{"compound": "Ca2MoO5 (calcium molybdenum oxide)", "space_group": "#5", "system": "Co in an interstitial position (Co_i)", "method": "the study of a defect in HSE06 (with r²SCAN's lattice and size correction)", "defect's donor level by HSE06, below the conduction-band bottom [eV]": 1.22, "defect's deepest level by HSE06, from the nearer band edge [eV]": 1.81}
{"compound": "VCrAlC (vanadium chromium aluminum carbide)", "space_group": "#164", "method": "r2SCAN", "net magnetic moment [μB/atom]": 0.00}
{"compound": "Sr2InTaO6 (strontium indium tantalum oxide)", "space_group": "#87", "system": "(121) surface", "method": "r2SCAN", "surface energy [J/m2]": 1.39}
{"compound": "BaCu2Sb2 (barium copper antimonide)", "space_group": "#129", "system": "face: (0 0 1)", "method": "a learned potential, on slabs that it relaxed and DFT didn't", "mean surface energy of the equilibrium shape, from slabs that a learned potential relaxed and DFT didn't [J/m²]": 0.81, "share of the equilibrium shape on its main form of face, from slabs that a learned potential relaxed and DFT didn't [%]": 48, "flatness of the equilibrium shape, from slabs that a learned potential relaxed and DFT didn't": 1, "elongation of the equilibrium shape, from slabs that a learned potential relaxed and DFT didn't": 1.04, "sphericity of the equilibrium shape, from slabs that a learned potential relaxed and DFT didn't": 0.95, "share of the equilibrium shape on {001}, from slabs that a learned potential relaxed and DFT didn't [%]": 3.9}
{"compound": "ThWB4 (thorium tungsten boride)", "space_group": "#65", "system": "(221) surface", "method": "r²SCAN+rVV10", "work function [eV]": 3.76}
{"compound": "Cu2BeSnTe4", "space_group": "Pc", "method": "r²SCAN+rVV10", "net magnetic moment [μB/atom]": 0.00}
{"compound": "Ca23CrSn4O32 (calcium chromium tin oxide)", "space_group": "#10", "system": "(010) surface", "method": "r2SCAN", "surface energy [J/m2]": 0.79}
{"compound": "Ba2CdS3 (barium cadmium sulfide)", "space_group": "#62", "method": "r²SCAN+rVV10", "volume [Å³/atom]": 27.9, "measured": "volume 27.77 Å³/atom (diffraction)"}
{"compound": "TlBrF", "space_group": "#6", "system": "(100) surface", "method": "r²SCAN+rVV10", "remark": "may be polar", "surface energy [J/m2]": 0.23}
{"compound": "thortveitite-type Sc2Ge2O7", "system": "Al in an interstitial position (Al_i)", "method": "r2SCAN", "remark": "with one Ge atom pushed out of its site", "voltage for one added Al atom [V]": 0.02, "volume that one added Al atom takes up [Å³]": 7.5}
{"compound": "Sr23Hf4RuO32 (strontium hafnium ruthenium oxide)", "space_group": "#65", "method": "r2SCAN", "shear modulus [GPa]": 59, "Young's modulus [GPa]": 146}
{"compound": "Ge3TeSe2", "space_group": "#12", "system": "start: HSE06", "method": "GW (G₀W₀@HSE06)", "calculated band gap [eV]": 0.32}